DFT results

According to PBEsol, W2CrMn in Fm-3m (on the lattice of V2CrMn) has a bulk modulus B0 of 504 GPa. Experiment gives unstrained NiO (Fm-3m) a volume of 9.11 Å³/atom (diffraction). According to r2SCAN, rhombohedral nickelous oxide in #166 (uniaxial strain ∥ [1-100]: +0.75%) has a volume per atom of 9.0 Å³ per atom. At the SevenNet-0+D3(BJ) (machine-learned potential) level, rhombohedral Bi8Te3 in #166 (-3% axial strain along [0001] at fixed cross-section) shows an elastic strain energy of 4.903 meV atom⁻¹ and a σ (uniaxial, tension positive) of -1.632 GPa. At the PBE0-1/3 level, monoclinic HgAg2SiSTe3 in #8 shows a theoretical smallest direct gap of 2.246 eV. At the HSE06 level, B20 AlPt (uniaxial strain ∥ [110]: +0.5%) shows a volume per atom of 14.5 Å³ per atom. According to SevenNet-0 (machine-learned potential), cubic Al4Rh4Ir4CdSc3 in #215 has a formation energy from the elements of -0.92 eV per atom. At the GLLB-SC level, trigonal ordered Ga0.875Al0.125Te0.25Se0.75 in #156 (uniaxial strain ∥ [1-100]: +2%) shows a theoretical energy band gap of 1.30 eV. According to HSE06+D3(BJ), trigonal Pt2Zr2VS10 in #164 has a max. atomic spin moment ms of 1.204 μ_B. According to LDA (VWN), orthorhombic CoLiN in #31 has a theoretical energy band gap of 0.00 eV. According to HSE06, tetragonal InRhIrTi in #119 has a theoretical energy band gap of 0.00 eV. At the r2SCAN level, rhombohedral CrMn2ZnO6 in #146 ((0001) biaxial strain, ε∥ = +1.5%, ε⊥ = 0) (remark: doubtful: the cell's symmetry or starting geometry may have kept it from a lower structure) shows a near-Fermi-level density of states (DOS, window half-width ≈ 0.2 eV) of 0.211 states/eV per atom and a spin polarization ratio near the Fermi energy of 100 %. According to r2SCAN-L, orthorhombic RhFeCaP2 in #22 (I-4m2 ordering) has a near-Fermi-level density of states (DOS, window half-width ≈ 0.4 eV) of 0.524 states/eV per atom. At the r2SCAN level, tetragonal Ga2Cr5Ti in #115 (uniaxial strain ∥ [100]: -1.5%) shows a volume per atom of 12.3 Å³ per atom. At the PBEsol level, monoclinic Al8Ta2W in #12 shows a near-Fermi-level density of states (DOS, window half-width ≈ 0.4 eV) of 0.396 states/eV per atom. At the PET-MAD-S 1.6+D3(BJ) (machine-learned potential) level, rhombohedral NaClF6 in #148 shows a volume per atom of 12.2 Å³ per atom. According to r2SCAN, AlB2-type TaB2 in P6/mmm (+3.6% uniaxial strain along [11-20]) (remark: without LO-TO splitting) has a highest phonon wavenumber at q = 0 (without LO–TO splitting) of 795 cm^-1.